Calculations on Al4Se3Te3 (P2/m, No. 10) (+1% (001) biaxial strain, out-of-plane dimension fixed) with PBE+D3(BJ) yield a density of electronic states g(E) within roughly 0.2 eV on either side of the Fermi level of 0.190 states/eV per atom, a strain energy per atom of 1.940 meV atom⁻¹ and a mean in-plane normal stress in the tension-positive convention of 1.340 GPa.
Calculations on Al2CoNb (P4/mmm, No. 123) (collinear AFM, moments changing sign from one (001) plane to the next) with DFT (PBEsol) yield an average volume per atom of 14.1 Å³ per atom.
With WC, we obtain for Ag3In3Sb2 (Pmm2) (at 4 GPa) a density of electronic states g(E) within roughly 0.2 eV on either side of the Fermi level of 0.395 states/eV per atom.
Measurements on unstrained Ni0.5Pt0.5 (alloy, Fm-3m) find an ordered moment of 0.28 μB (for Ni, magnetic diffuse neutron scattering). With r2SCAN meta-GGA, we obtain for PtNi (P4/mmm, No. 123) (at the lattice parameters of NiFe) a density of electronic states g(E) within roughly 0.2 eV on either side of the Fermi level of 0.944 states/eV per atom, a mean magnitude of the group velocity on the Fermi surface of 4.479 10⁵ m/s, an electron spin polarization in an energy window around EF of -49.84 % and a largest local spin magnetic moment μ_spin of 0.683 μB.
Calculations on Sn2PtCoBa (P4/nmm, No. 129) with DFT (PBE) yield an a-axis lattice constant of 4.690 Å and a cell length c of 10.74 Å.
With rigid-ion Morse (force field), we obtain for BaSr2Zr3O9 (P4/mmm) a polycrystalline shear modulus in the Voigt-Reuss-Hill approximation of 101.4 GPa, a VRH Young's modulus of 256.4 GPa, an elastic stiffness constant C11 of 391.4 GPa, an elastic stiffness constant C12 of 76.46 GPa, an elastic stiffness constant C13 of 75.49 GPa and an elastic stiffness constant C33 of 391.9 GPa.
Calculations on Sn2GeSiO8 (Cmmm, No. 65) with DFT-LDA yield a hole effective mass mh* harmonically averaged over directions of 1.375 m₀.
With DFT (PBE), we obtain for NbY3O7 (Cmmm, No. 65) a formation energy from the elements of -3.31 eV/atom.